Simulation summary

In the lab, C6H2Br2N2O (P212121) at ambient pressure shows a volume of 13.87 Å³/atom (200 K, diffraction). With rVV10, we obtain for C<sub>6</sub>H<sub>2</sub>Br<sub>2</sub>N<sub>2</sub>O (P2<sub>1</sub>2<sub>1</sub>2<sub>1</sub>) (at 3 gigapascals) a mean atomic volume of 12 Å³/atom.
Calculations on Ni2GaS3 (Cm) with MACE-MPA-0 (machine-learned potential) yield a mean atomic volume of 18 Å³/atom.